Computed values

Hf2AlN (R-3m)
functional: SevenNet-0 (machine-learned potential)
average volume per atom: 15.9 A^3/atom

monoclinic Au3Cu2Ag (C2/m, No. 12)
functional: HSEsol
average volume per atom: 15.2 A^3/atom

monoclinic CaGaAlSe2S2 (P21, No. 4), -1.6% (010) biaxial strain
functional: SevenNet-0 (machine-learned potential)
average volume per atom: 24.7 A^3/atom

monoclinic RhTeS2 (C2/m, No. 12)
functional: PET-OMat-S (machine-learned potential)
average volume per atom: 21.4 A^3/atom

NbPtCu4 (F-43m), -1.6% biaxial strain in the (110) plane
functional: MACE-MPA-0 (machine-learned potential)
average volume per atom: 12.8 A^3/atom

V2CuAl (I4/mmm)
functional: PBEsol
average volume per atom: 12.8 A^3/atom

triclinic C2INO (P-1, No. 2), at p = 8 GPa
functional: LDA
remark: doubtful: it relaxed to a cell whose proportions differ from the given one's by over 8%
average volume per atom: 13.6 A^3/atom

Ag2HgGeSe2Te2 (Fmm2), +1.5% uniaxial strain along [100]
functional: PBEsol
average volume per atom: 28.6 A^3/atom

tetragonal B2PAs (P-4m2, No. 115), at p = 12 GPa
functional: GFN1-xTB (tight binding)
average volume per atom: 11.7 A^3/atom

triclinic RbCdIrI2Br2Cl2 (P1, No. 1)
functional: r²SCAN+D3(BJ)-ATM+SOC
average volume per atom: 33.9 A^3/atom

hexagonal TiAs (P63/mmc, No. 194), at p = 7.5 GPa
functional: PET-MAD-S 1.6 (machine-learned potential)
average volume per atom: 16.3 A^3/atom

TaNb2Mo2Rh (I4mm), at 16 GPa
functional: HSE06
average volume per atom: 15.3 A^3/atom

rhombohedral Sc2In2Al3N7 (R3m, No. 160)
functional: PET-OMat-S (machine-learned potential)
average volume per atom: 10.6 A^3/atom

tetragonal PtAgCu2 (P4mm, No. 99)
functional: EAM (force field)
remark: doubtful: it relaxed to a cell whose proportions differ from the given one's by over 8%
average volume per atom: 13.7 A^3/atom

CaF2 (Pnma)
functional: r2SCAN
average volume per atom: 12.3 A^3/atom
experiment: CaF2 (Fm-3m): volume 13.50 Å³/atom (100 K, diffraction)

BaScSe2 (R-3m)
functional: PET-OMat-S (machine-learned potential)
average volume per atom: 27.3 A^3/atom

orthorhombic CaMgHf2O6 (Imm2, No. 44)
functional: MS0
average volume per atom: 12.1 A^3/atom

cubic Ca2AuBi (Fm-3m, No. 225), -1.5% (001) biaxial strain
functional: PET-OMat-S (machine-learned potential)
average volume per atom: 27.2 A^3/atom

monoclinic Au4SnSb (C2/m, No. 12)
functional: OFR2
average volume per atom: 20.7 A^3/atom

monoclinic Lu2Si2O7 (C2/m, No. 12), at p = 12 GPa
functional: PBE0-1/3
average volume per atom: 11.7 A^3/atom
experiment: Lu2Si2O7 (C2/m) at ambient pressure: volume 12.51 Å³/atom (293 K, diffraction)

SiO2 (I-4)
functional: r2SCAN
average volume per atom: 15.9 A^3/atom
experiment: SiO2 (P3221): volume 12.56 Å³/atom (diffraction)

Nb2WZn (P4/mmm)
functional: N12
average volume per atom: 16.3 A^3/atom

RuAl7 (Cmmm)
functional: r2SCAN
average volume per atom: 14.9 A^3/atom

Si3C (P3m1), at 5 GPa
functional: CHGNet 0.3.0 (machine-learned potential)
remark: doubtful: it relaxed to a cell whose proportions differ from the given one's by over 8%
average volume per atom: 13.3 A^3/atom

YLa (P-3m1)
functional: PBEsol
average volume per atom: 32.8 A^3/atom

La2Ag2ZnHgGa4 (C222)
functional: MACE-MPA-0 (machine-learned potential)
average volume per atom: 21.6 A^3/atom

tetragonal ScNb2Al (P4/mmm, No. 123)
functional: HSE06
average volume per atom: 18.3 A^3/atom

Ba2ZrPbO6 (Fm-3m), +0.5% uniaxial strain along [111]
functional: vdW-DF-C09
average volume per atom: 15.4 A^3/atom

orthorhombic CsRbAu2O4 (Amm2, No. 38), at p = 2 GPa
functional: PBEsol
average volume per atom: 20.9 A^3/atom

hexagonal TiPdGe (P-62m, No. 189), +2.4% (0001) biaxial strain
functional: SevenNet-0 (machine-learned potential)
average volume per atom: 16.1 A^3/atom
experiment: unstrained TiPdGe (P-62m): volume 15.52 Å³/atom (293 K, diffraction)

MgNb2B6 (P6/mmm)
functional: r2SCAN
average volume per atom: 9.2 A^3/atom

orthorhombic Ti4Zr4BiSb3 (Amm2, No. 38)
functional: HSEsol
average volume per atom: 20.5 A^3/atom